Computed values

Calculations on RbKH2 (R3m) with MS2 yield an average volume per atom of 24.4 Å^3/atom.
Calculations on MgAgGaSe₃ (Cm) with optPBE-vdW yield an average volume per atom of 26.5 Å^3/atom.
With r²SCAN, we obtain for MoIr₅ (Cmmm) (under 8 GPa) an average volume per atom of 14.1 Å^3/atom.
With HSE06, we obtain for MgScPdNi (F4̄3m) an average volume per atom of 16.0 Å^3/atom.
Calculations on Al₂Te₅ (Cmc2₁) (+2% biaxial strain parallel to (001)) with rVV10 yield an average volume per atom of 34.5 Å^3/atom.
Calculations on NaCaAt₃ (P6₃/mmc) (under 3 GPa) with PET-MAD-S 1.6 (machine-learned potential) yield an average volume per atom of 40.0 Å^3/atom.
Calculations on Sc₄As₃Te (Cmmm) with PBEsol yield an average volume per atom of 20.9 Å^3/atom.
With r2SCAN+rVV10, we obtain for TaWSe₃Te (P3m1) (-1.5% biaxial strain parallel to (0001)) an average volume per atom of 22.1 Å^3/atom.
With r²SCAN, we obtain for hcp Ir (P6₃/mmc) (+3.6% biaxial strain parallel to (112̄0)) an average volume per atom of 15.0 Å^3/atom. In experiments on unstrained Ir (Fm-3m), the volume is 14.15 Å³/atom (diffraction).
With MACE-MPA-0 (machine-learned potential), we obtain for CsNaTiO₃ (Cmcm) an average volume per atom of 16.7 Å^3/atom.
With PBEsol, we obtain for ZrInSeS (R3m) an average volume per atom of 22.6 Å^3/atom.
With r²SCAN, we obtain for Zr₂NbC₃ (I4/mmm) an average volume per atom of 12.4 Å^3/atom.